DFT results

AgHg₂BSe₄ (I-4, tetragonal), (001) in-plane biaxial strain of -1.6% by PBEsol (remark: without LO-TO splitting) → maximum zone-center phonon frequency (no LO-TO splitting) 551 cm⁻¹
Be₂ZnCdSe₄ (Pm, monoclinic) by PBEsol (remark: without LO-TO splitting) → maximum zone-center phonon frequency (no LO-TO splitting) 530 cm⁻¹
PuCl₃ (P6₃/m, hexagonal), (0001) in-plane biaxial strain of +1.5% by PBEsol → highest spin moment of any atom 4.737 μB, energy relative to the unstrained structure 1.726 meV atom⁻¹, average of the two in-plane principal stresses (tension taken as positive) 0.696 GPa
CsRbSn2O3 (C2) by PBEsol → static relative permittivity 9.5
K₂ThBr₆ (P-31m, trigonal), +1% uniaxial deformation along [11-20] by r2SCAN+rVV10+SOC → energy relative to the unstrained structure 0.155 meV atom⁻¹, uniaxial stress (tension positive) 0.130 GPa
BaAg₂SiSe₂S₂ (Fmm2, orthorhombic) by AM05 → ΔHf -0.80 eV atom⁻¹
stannite Cu₂ZnGeTe₄ by r2SCAN → a 6.026 Å, cell parameter along the c axis 11.99 Å, density 5.918 g/cm^3, mean nearest-neighbour distance 2.580 Å, d_min(Cu–first shell) 2.554 Å, longest center-to-vertex distance in the Cu coordination polyhedron 2.554 Å; vs experiment: a = 5.99 Å (powder), density = 6.067 g/cm³ (stannite, 300 K, X-ray)
Pb3Mg3Se5Te (P3m1) by MACE-MPA-0 (machine-learned potential) → ΔHf -0.76 eV atom⁻¹